DFT results

cubic VRh3 in Pm-3m; MACE-MPA-0 (machine-learned potential); cell volume per atom 13.9 Å^3/atom; vs expt.: volume 13.66 Å³/atom (diffraction)
HfSi3C2Ge2 in Cmm2; r²SCAN; cell volume per atom 16.0 Å^3/atom
monoclinic KNa7Ni2O6 in C2/m; PBE+U; cell volume per atom 15.9 Å^3/atom
PbZnO2 in P4/nmm; PBE+D3(BJ); cell volume per atom 18.1 Å^3/atom
monoclinic Co2Ni2SiGe in Pm; PBE; cell volume per atom 11.4 Å^3/atom
monoclinic Zr4GeSb7 in Pm, -1.6% equibiaxial strain in (001); PET-MAD-S 1.6 (machine-learned potential); cell volume per atom 23.1 Å^3/atom
TiVO4 in Cmmm; SevenNet-l3i5 (machine-learned potential); cell volume per atom 10.5 Å^3/atom
Ta3TiC4 in Pmmm; PBE; cell volume per atom 11.0 Å^3/atom
orthorhombic Ga3PAs2 in Imm2; PBE; cell volume per atom 23.0 Å^3/atom
monoclinic In6PAs5 in Cm, -3% equibiaxial strain in (100); r²SCAN; cell volume per atom 27.2 Å^3/atom
CdZn4S4Te in R3m; PBE; cell volume per atom 23.1 Å^3/atom
rhombohedral Sn2SeTe in R-3m; vdW-DF-cx; cell volume per atom 29.6 Å^3/atom
tetragonal RbLaGe2O6 in P4/mmm; MACE-MPA-0 (machine-learned potential); cell volume per atom 11.8 Å^3/atom
AgInBi in Imm2; WC; cell volume per atom 24.4 Å^3/atom
monoclinic Ge5Si3 in Cm, +1.5% uniaxial strain parallel to [100]; GFN1-xTB (tight binding); cell volume per atom 23.5 Å^3/atom
monoclinic Pb3Zr2TiO9 in Pm, -0.8% equibiaxial strain in (010); r²SCAN; cell volume per atom 13.9 Å^3/atom
Zn2AsBr in R3m; PET-OMat-S (machine-learned potential) (remark: doubtful: it relaxed to a cell whose proportions differ from the given one's by over 8%); cell volume per atom 28.6 Å^3/atom
tetragonal Ba2CuTeSe6 in I4/m, P = 0.5 GPa; PBEsol; cell volume per atom 27.3 Å^3/atom
trigonal Ca2NCl in P-3m1; PBE+D3; cell volume per atom 19.2 Å^3/atom
rhombohedral ZrSiC2 in R3m, +0.75% uniaxial strain parallel to [0001]; LDA; cell volume per atom 12.9 Å^3/atom
rutile SnO2; AM05; cell volume per atom 12.2 Å^3/atom; vs expt.: volume 11.92 Å³/atom (diffraction)
Tl2CrMnCl6 in P4/mmm, -3% uniaxial strain along [100]; PBE; cell volume per atom 24.9 Å^3/atom
orthorhombic Co3NiSi8 in Cmmm, P = 5 GPa; GFN1-xTB (tight binding); cell volume per atom 13.5 Å^3/atom
rhombohedral RuFeSi4 in R-3m; PBEsol; cell volume per atom 13.7 Å^3/atom